With DFT-HSE06, we obtain for LiSO3F (space group C2/m) a computed band gap Eg of 8.04 eV.

Calculations on Ra(PF6)2 (space group P-3m1) with r²SCAN+rVV10 yield a computed band gap Eg of 8.32 eV.

With GW (G0W0@r²SCAN), we obtain for BeCO3 (space group I-4) (start: r²SCAN) a computed band gap Eg of 9.99 eV.

Calculations on Y3CHSe2 (space group P63/mmc) with DFT-r2SCAN yield a computed band gap Eg of 0.84 eV.

Calculations on CoO(OH) (space group Pmn2_1) with DFT-r2SCAN yield a computed band gap Eg of 1.20 eV.

With r²SCAN+rVV10, we obtain for Rb2LiCoBr6 (space group P-3m1) a computed band gap Eg of 1.50 eV.

Calculations on AgMnO2 (space group I-42d) with r²SCAN+U yield a computed band gap Eg of 0.57 eV. Experimentally, AgMnO2 (C2/m) has a band gap of 1.43 eV (powder, indirect optical transition).

Calculations on Na3MgNbO5 (space group P2/c) with DFT-HSE06 yield a computed band gap Eg of 4.53 eV.

Calculations on HfZr2I6 (space group P2_1/m) with r²SCAN+rVV10 yield a computed band gap Eg of 0.36 eV.

Calculations on NbOBr2 (space group P-1) with DFT-HSE06 yield a computed band gap Eg of 1.73 eV.

Calculations on La2Hf4O11 (space group Cm) with DFT-HSE06 yield a computed band gap Eg of 5.73 eV.

With HSEsol, we obtain for BaTaSe3 (space group P6_3/mmc) a computed band gap Eg of 0.00 eV.

With DFT-HSE06, we obtain for Li2S (space group P6_3/mmc) a computed band gap Eg of 4.68 eV.

Calculations on SrBe2F6 (space group P2) with r²SCAN0 yield a computed band gap Eg of 11.26 eV.

With r²SCAN+rVV10, we obtain for NaSbO2(OH)2 (space group Pnc2) a computed band gap Eg of 3.02 eV.

With DFT-r2SCAN, we obtain for Zr6ZnGa3 (space group Amm2) a computed band gap Eg of 0.00 eV.

With DFT-PBE, we obtain for Sc2RuAl (space group P4/mmm) a computed band gap Eg of 0.00 eV.

With DFT-HSE06, we obtain for CaHfN2 (space group R-3m) a computed band gap Eg of 1.44 eV.

Calculations on Rb2TlSn4 (space group I4mm) with DFT-PBE yield a computed band gap Eg of 1.01 eV.

Calculations on Ca2TiGeO6 (space group R3) with DFT-HSE06 yield a computed band gap Eg of 5.04 eV.

Calculations on NiTiN (space group P4/nmm) with DFT-r2SCAN yield a computed band gap Eg of 0.00 eV.

Calculations on Na2CdO2 (space group P42/nmc) with DFT-HSE06 yield a computed band gap Eg of 2.04 eV.

With DFT-HSE06, we obtain for InGaS3 (space group R3m) a computed band gap Eg of 1.96 eV. In the lab, InGaS3 (P61) shows a band gap of 2.73 eV (imaging spectroscopic ellipsometry).

With DFT-r2SCAN, we obtain for Ba3CaNd2Zn12 (space group Imm2) (remark: 4f levels left out) a computed band gap Eg of 0.00 eV.